Simulation summary

Crystal, Space group, Case, Theory, Remark, Result, experimental value
Lu2CCl2, "R-3m, No. 166", at 4.5 GPa, HSE06+D3(BJ), without LO-TO splitting, highest Γ-point phonon frequency 591 cm^-1, -
Al2NP, P3m1, at 5 GPa, r²SCAN, -, unit cell dimension a 3.415 Å; lattice parameter c 5.697 Å; ρ_calc 2.855 g/cm^3; mean nearest-neighbour (NN) spacing 2.001 Å; shortest Al–neighbor distance in the first coordination shell 1.877 Å; maximum distance from Al to its first-shell neighbors 2.028 Å, -
ordered ZrS1.5Se0.5, "Pm, No. 6", -, rVV10, -, theoretical electronic band gap 0.62 eV, -
CdLaCuGa2, "I-4m2, No. 119", -, GGA-PBEsol, -, resistivity ρ at 300 K 15.0 μΩ cm, -
KNaTeBr6, "P312, No. 149", -, WC, -, theoretical electronic band gap 2.63 eV, -
Pb2CuO4, "I4/mmm, No. 139", -, GGA-PBEsol, -, formation energy -0.77 eV atom⁻¹, -
CaCu4P2, R-3m, -, HSE, -, minimum optical phonon frequency ω_min at the Γ point (imaginary modes negative) 84.96 cm^-1, -
RhPt2Zn, Cmmm, -, OFR2, -, cell volume per atom 14.2 A^3/atom, -
Sr2OIBr, "Ima2, No. 46", -0.75% biaxial strain in the (100) plane, HSE, -, theoretical electronic band gap 4.75 eV, -
LiO (lithium peroxide), "P42/mnm, No. 136", -, DFT-LDA, -, theoretical electronic band gap 3.11 eV, "LiO (P63/mmc): optical gap = 3.0 eV (powder, 295 K, UV/Vis diffuse reflectance)"
TiAl5, Amm2, -, HSE, -, formation energy -0.15 eV atom⁻¹, -
Cu2SiS3, "Imm2, No. 44", -, GGA-PBEsol, without LO-TO splitting, highest Γ-point phonon frequency 545 cm^-1, -
CsKCd2SPo2, "Cm, No. 8", "+3.6% biaxial strain in the (001) plane, other dimensions held", rev-vdW-DF2, -, theoretical electronic band gap 0.82 eV, -
ordered InAs0.5P0.5, "P4/mmm, No. 123", -, WC, -, "near-Fermi-level density of states (DOS, window half-width ≈ 0.4 eV) 0.506 states/eV per atom", -
Na2CuAs, Cmcm, -2% uniaxial strain along [001], mBJ, -, theoretical electronic band gap 1.34 eV, -
Y2Se3, C2/c, -, evGW0@r2SCAN, -, theoretical electronic band gap 2.48 eV, -